First-principles data

Within PET-MAD-S 1.6+D3(BJ) (machine-learned potential), InGa3Te4 in P3m1 is found to have a mean atomic volume of 31.5 A^3/atom.
Co4NiSi10 in I4/m was studied in DFT-PBEsol, where its mean atomic volume equals 12.5 A^3/atom.
In3P2As in I-4m2 was studied in DFT-PBE, where its mean atomic volume equals 27.3 A^3/atom.
Within MEAM (force field), Fe in I4/mmm is found to have a mean atomic volume of 11.7 A^3/atom. Measurements on Fe (Im-3m) find a volume of 11.64 Å³/atom (10 K, diffraction).
KMgSb in P4/nmm (-1% biaxial strain in the (001) plane) was studied in PET-OMat-S (machine-learned potential), where its mean atomic volume equals 32.2 A^3/atom. Experimentally, unstrained KMgSb (P4/nmm) has a volume of 31.65 Å³/atom (diffraction).
Cs4MnPd3F12 in R-3m was studied in PBE+U, where its mean atomic volume equals 18.6 A^3/atom.
LaYTi2O6 in P4/mmm (at 3 GPa) was studied in MACE-MPA-0 (machine-learned potential), where its mean atomic volume equals 12.0 A^3/atom.
Pb2TiSnO6 in Pmm2 was studied in DFT-PBEsol, where its mean atomic volume equals 13.1 A^3/atom.